sodalite-type Mg4P6N12S: calculated and measured properties

Volume
- expt.: 12.37 Å³/atom (diffraction)
- calculated, Hartree-Fock: 12.29 Å³/atom
- calculated, PBEsol: 12.44 Å³/atom
- calculated, r²SCAN+D4: 12.25 Å³/atom
- calculated, MACE-MPA-0 (machine-learned potential): 12.35 Å³/atom
- calculated, LDA: 12.26 Å³/atom
- calculated, r2SCAN: 12.36 Å³/atom
- calculated, HSE06: 12.34 Å³/atom
- calculated, MS1: 12.38 Å³/atom

Lattice constant a
- expt.: 8.286 Å (diffraction)
- calculated, r2SCAN: 8.285 Å